[PBE+D3(BJ)] indium(II) telluride in P63/mmc, -1.2% biaxial strain in the (0001) plane: volume per atom = 34.7 Å^3/atom [experimental value: unstrained InTe (Fm-3m): volume = 29.22 Å³/atom (diffraction)]
[DFT-LDA] Al2Ga2SbPAs2 in Aem2, -4.5% biaxial strain in the (010) plane (remark: doubtful: the gap is so narrow that the bands may be crossed or inverted): theoretical minimum direct band gap = 0.045 eV
[GFN1-xTB (tight binding)] GaIn3P4 in P3m1, +2% uniaxial strain along [1-100]: volume per atom = 25.6 Å^3/atom
[LAK] TiAl2BaO6 in P4/mmm, at 1.5 GPa: theoretical VBM–CBM gap = 0.64 eV